First-principles data

r2SCAN+D4 gives PtBiSb (P3m1) a calculated band gap of 0.0 eV.
DFT-r2SCAN predicts that the (101) surface of Zn2Ga2S5 (P1) has a surface energy per unit area of 0.5 J/m².
r2SCAN, against HSE06's band edges gives the point defect Ga_Ge in garnet-type Sr3Y2Ge3O12 an acceptor transition level relative to the valence band maximum of 1.60 eV and an energy separation between the deepest defect level and the nearest band edge of 1.60 eV.
DFT-r2SCAN gives Cs4GeSiAs4 (I222) (gap: HSE06, wavelength: 589, thickness: 500) a calculated Kane energy at the minimum direct band gap of 0.00 eV.
r2SCAN+U gives SrLa3MgCoO8 (Amm2) a largest local moment of 2.96 μ_B and a μ0M of 0.25 T.
DFT-r2SCAN gives Ta5C4 (I4/mmm) a density ρ of 14.56 g/cm³, an atomization energy per atom of 8.43 eV/atom and a DOS at the Fermi level of 0.466 per eV per atom.
DFT-r2SCAN gives Sr4TaN4 (P-1) a net magnetization of 0.0 μB/atom.
LDA against the same mixture relaxed again gives Ta3Ru8Sn5 (P4/mmm) (compare: mixture) a formation energy with respect to competing phases (LDA) of 35 meV/atom.
r2SCAN+rVV10 predicts that mercury telluride (HgTe) (Pmmn) has a calculated band gap of 0.1 eV. Experimentally, HgTe (F-43m) has a band gap of 0 eV (a semimetal, at an unstated temperature).
r2SCAN+rVV10 gives BiAlO3 (I4/m) a density ρ of 7.56 g/cm³, a decomposition energy (negative if stable) of 21 meV/atom and an atomization energy per atom of 5.32 eV/atom. Experimentally, BiAlO3 (perovskite, R3c) has a density of 8.201 g/cm³ (from unit-cell volume).
r2SCAN+rVV10 predicts that KSr9Cu9P9 (R3m) has a formation energy per atom of -0.9 eV/atom.
DFT-r2SCAN gives lanthanum oxyiodide (LaOI) (R-3m) a density ρ of 5.55 g/cm³, a decomposition energy (negative if stable) of 132 meV/atom and an atomization energy per atom of 5.62 eV/atom.
DFT-r2SCAN gives magnesium aluminate (MgAl2O4) (Pmma) a V/N of 10 A^3/atom. When MgAl2O4 (Fd-3m) is measured, the volume is 9.45 Å³/atom (diffraction).
DFT-PBEsol predicts that the (100) surface of LiBiZnO2(SO4) (Pnma) has a surface energy per unit area of 0.4 J/m².
DFT-r2SCAN gives W2CoSn (I4/mmm) a net magnetization of 0.5 μB/atom.
RPBE predicts that the hollandite-type BaRu6O12 (1 0 0) surface has an E_ads(O) from RPBE of 0.52 eV, an E_ads(C) from RPBE of 2.55 eV and a RPBE adsorption energy difference E_ads(C) − E_ads(O) of 2.03 eV.
BEEF-vdW predicts that K3Pd8Hg (R3m) has a formation energy per atom of -0.1 eV/atom.
DFT-r2SCAN gives KLa4Zn2GeAsO5 (P21/m) a net magnetization of 0.0 μB/atom.
DFT-r2SCAN predicts that Ta5Nb2Te (P21/c) has a net magnetization of 0.0 μB/atom.
band alignment in G0W0 (on r2SCAN's bands) predicts that the (01-12) surface of MgHgO2 (R-3m) has an ionization energy (G0W0) of 7.20 eV.
r2SCANh predicts that CuPdO3 (Cmmm) has a calculated Eg (direct) of 1.17 eV, a density ρ of 6.93 g/cm³ and a decomposition energy (negative if stable) of 41 meV/atom.
r2SCAN+U+rVV10 gives triclinic copper tungstate (P-1) a largest local moment of 0.68 μ_B, a μ0M of 0.00 T and a FM stabilisation energy against the most favourable competing order of -14 meV per magnetic atom. As measured, it has an ordered moment of 0.67 μB (for Cu).
r2SCAN+rVV10 gives HgF2·H2O (P21/c) an elastic shear modulus of 13 GPa and an E-modulus of 35 GPa.
DFT-r2SCAN predicts that YRe4Si2 (P42/mnm) (without spin polarization) has a density ρ of 13.24 g/cm³, an atomization energy per atom of 6.66 eV/atom and a DOS at the Fermi level of 0.486 per eV per atom.